First-principles data

rhombohedral InAlO₃ (R32, #155), -0.5% isotropic strain within the (0001) plane; HSE06@PBE; calculated smallest direct gap 4.611 eV
monoclinic Ga₄ScAlN₆ (Cm, #8); r²SCAN+D3(BJ)-ATM; calculated smallest direct gap 2.883 eV
GaAlPAs (Pmm2), +0.5% biaxial strain in the (001) plane; HSE03; calculated smallest direct gap 1.949 eV
SnF2Br2 (Cmmm), -2.4% biaxial strain in the (010) plane; rVV10; calculated smallest direct gap 0.938 eV
ferruccite (NaBF4) (Cmcm), +1% biaxial strain in the (100) plane, other dimensions held; HSE06@PBE; calculated smallest direct gap 10.45 eV
NaAg3Li4S4 (P-43m), +1% biaxial strain in the (001) plane; HSEsol; calculated smallest direct gap 1.969 eV
B1 strontium telluride, +2% strain along the [111] axis, no transverse cell relaxation; r2SCAN; calculated smallest direct gap 2.906 eV [experimental value: unstrained SrTe (Fm-3m): smallest direct gap 3.6 eV (optical spectroscopy)]
WZ indium(III) phosphide, -1% [0001] uniaxial strain; HSE06@PBE; calculated smallest direct gap 1.375 eV [experimental value: InP (P63mc): band gap 1.42 eV (nanostructure, 300 K, photoluminescence)]
hexagonal NaNbSeS (P6̄m2, #187), -1.5% [0001] uniaxial strain; PBE+rVV10L; calculated smallest direct gap 0.882 eV
YGaAl2N4 (Pm); GW (G0W0 from PBE); calculated smallest direct gap 3.846 eV
orthorhombic ordered W₀.₅Mo₀.₅O₃ (Amm2, #38); PBE0@PBE; calculated smallest direct gap 3.758 eV
wurtzite indium(III) arsenide; r²SCAN+D3(BJ); calculated smallest direct gap 0.209 eV [experimental value: InAs (wurtzite, P63mc): band gap 0.44 eV (nanostructure, 300 K, polarized photocurrent spectroscopy)]